First-principles data

| Compound | Space group | Case | experiment | Functional | Remark | Result |
|---|---|---|---|---|---|---|
| rhombohedral ordered MnSe0.5S0.5 | No. 160 | transition: Néel | - | r²SCAN fit to orders, mean field | - | mean-field Néel temperature by the fit to orders 361 K |
| orthorhombic LiCoO2 | No. 59 | - | - | DFT-HSE06 | - | theoretical least direct gap 2.94 eV |
| Sr2Pt2In | C2/c | - | - | DFT-PBE | - | density 8.77 g/cm³; energy above competing phases -27 meV/atom; cohesive energy 4.14 eV/atom; states at Fermi level 0.40 per eV per atom |
| tetragonal Fe2CoPdN | No. 123 | - | - | DFT-r2SCAN | - | largest atomic moment 2.84 μB; magnetisation 0.00 T; size of the spin polarisation at Fermi level 0.0 %; lead of parallel spins over the best other order -59 meV per magnetic atom |
| monoclinic AgAuIn2Se4 | No. 7 | - | - | DFT-HSE06 | - | theoretical band gap 1.8 eV |
| rhombohedral Cs3BiTe3 | No. 161 | - | - | DFT-PBE | - | magnetic moment 0.0 μB/atom |
| cinnabar (HgS) | No. 154 | - | volume 23.55 Å³/atom (diffraction) | r²SCAN+D4 | - | volume 24 Å³/atom |
| Zr2I3Br | Cm | - | - | r²SCANh | - | volume 32 Å³/atom |
| orthorhombic CuFeGeO4 | No. 74 | - | - | r²SCAN+rVV10 | the magnetic order is undecided | magnetic moment 0.7 μB/atom |
| orthorhombic NaIO4 | No. 60 | - | NaIO4 (H0_4, tetragonal, I41/a): density 4.174 g/cm³ | DFT-r2SCAN | - | density 4.65 g/cm³; energy above competing phases 128 meV/atom; cohesive energy 2.96 eV/atom |
| rhombohedral NaLuSe2 | No. 166 | - | - | DD-r²SCANH with spin-orbit coupling | - | theoretical band gap 3.2 eV |
| tetragonal K2MgSiS4 | No. 82 | - | - | r²SCAN+rVV10 | - | magnetic moment 0.0 μB/atom |
| CsFe2F7 | P4/mmm | - | - | DFT-PBE | - | largest atomic moment 3.79 μB; magnetisation 0.00 T; lead of parallel spins over the best other order -239 meV per magnetic atom |
| monoclinic ordered Sc2I1.5Cl1.5 | No. 8 | gap: HSE06, wavelength: 589, thickness: 500 | - | r²SCAN+rVV10 with independent particles and HSE06's gap | - | electronic permittivity by independent particles 7.47 |
| Ruddlesden–Popper Na2Eu2Ti3O10 | - | - | - | the Hubbard-I limit (on PBEsol, with multiplets scaled to measurement) | - | charge-transfer energy from the filled bands to the 4f shell 2.08 eV; valence of the lanthanide in the Hubbard-I limit 3 |
| monoclinic LiScS2 | No. 8 | - | - | DFT-HSE06 | - | theoretical band gap 2.3 eV |
| YMn4B | P6/mmm | - | - | DFT-r2SCAN | - | largest atomic moment 3.53 μB; magnetisation 0.65 T; size of the spin polarisation at Fermi level 53 %; lead of parallel spins over the best other order -130.5 meV per magnetic atom |
| cubic EuPd2Sb | No. 225 | - | - | DFT-r2SCAN | - | largest atomic moment 6.64 μB; magnetisation 0.00 T; size of the spin polarisation at Fermi level 0.0 %; lead of parallel spins over the best other order -9 meV per magnetic atom |
| monoclinic MnFeO2 | No. 12 | gap: HSE06, wavelength: 589, thickness: 500 | - | r²SCAN+U | - | theoretical Kane energy of the transition across the least direct gap 0.00 eV |
| rhombohedral PbCoTc2O6 | No. 146 | - | - | r²SCAN+U | - | largest atomic moment 2.62 μB; magnetisation 0.30 T; lead of parallel spins over the best other order -171 meV per magnetic atom |
| rhombohedral BaSrScNbO6 | No. 146 | - | - | DFT-HSE06 | - | theoretical band gap 4.5 eV |
| tetragonal Ba2Mn2SnP4 | No. 115 | - | - | DFT-r2SCAN | - | formation energy -0.9 eV/atom |
| Ag2O | P-3m1 | - | - | DFT-PBE | - | magnetic moment 0.0 μB/atom |
| CoCrVO7 | P1 | element: Li | - | DFT-r2SCAN | - | mean binding energy of Li in the voids 4.00 eV per atom; mean voltage on filling with Li 4.00 V; swelling on filling with Li 10.4 %; Li atoms taken up per formula unit 1; energy above rivals once filled with Li 37 meV per atom |